Simulation summary

Task: estimate the PET-OMat-S (machine-learned potential) result for Zn5S3Te2 (space group C2) (+3% uniaxial strain along [010]).
Answer: volume 23.8 Å³ per atom

Q: What does PBE give for TiMnSi (space group Pnma)?
A: The volume is 13.6 Å³ per atom.

Q: What does GFN1-xTB (tight binding) give for Mo2S3Se (space group P3m1) (remark: doubtful: it relaxed to a cell whose proportions differ from the given one's by over 8%)?
A: The volume is 18.5 Å³ per atom.

Q: What does Stillinger-Weber (force field) give for CdHgSTe (space group R3m)?
A: The volume is 29.1 Å³ per atom.

Task: estimate the PET-MAD-S 1.6+D3(BJ) (machine-learned potential) result for Hg3AsSe4I (space group P63mc) (at 3 GPa).
Answer: volume 26.2 Å³ per atom

Q: What does PET-OMAD-S (machine-learned potential) give for cubic gallium arsenide?
A: The volume is 22.7 Å³ per atom.
In the lab, it shows a volume of 22.59 Å³/atom (diffraction).

Task: estimate the PET-OMat-S (machine-learned potential) result for alpha-tungsten diphosphide (-0.8% [010] uniaxial strain).
Answer: volume 14.9 Å³ per atom
In the lab, unstrained WP2 (C2/m) shows a volume of 14.60 Å³/atom (diffraction).

Q: What does r2SCAN give for GeSi3O8 (space group P-4) (+0.5% (001) biaxial strain)?
A: The volume is 15.2 Å³ per atom.

Task: estimate the CHGNet 0.3.0 (machine-learned potential) result for cubic perovskite rubidium manganese fluoride (+3% [110] uniaxial strain).
Answer: volume 16.0 Å³ per atom

Q: What does PBE+D3 give for Ga4AlPAs4 (space group I-4m2)?
A: The volume is 23.0 Å³ per atom.

Task: estimate the MACE-MPA-0 (machine-learned potential) result for Sr2ZrRuO6 (space group I4/m) (-2% uniaxial strain along [001]).
Answer: volume 13.4 Å³ per atom

Q: What does MACE-MPA-0 (machine-learned potential) give for Pb3Si5 (space group Amm2)?
A: The volume is 27.6 Å³ per atom.

Q: What does GFN1-xTB (tight binding) give for rock salt gallium phosphide (space group Fm-3m)?
A: The volume is 18.6 Å³ per atom.
Measurements on GaP (F-43m) find a volume of 20.24 Å³/atom (diffraction).

Q: What does RPBE give for nickel (space group Fm-3m)?
A: The volume is 11.2 Å³ per atom.
When it is measured, the volume is 10.94 Å³/atom (293 K, diffraction).

Q: What does rSCAN give for Li2RhGa (space group F-43m)?
A: The volume is 13.2 Å³ per atom.
Measurements on it find a volume of 13.72 Å³/atom (diffraction).

Task: estimate the rev-vdW-DF2 result for MgGeTe3 (space group Pm) (-2.4% (001) biaxial strain).
Answer: volume 29.2 Å³ per atom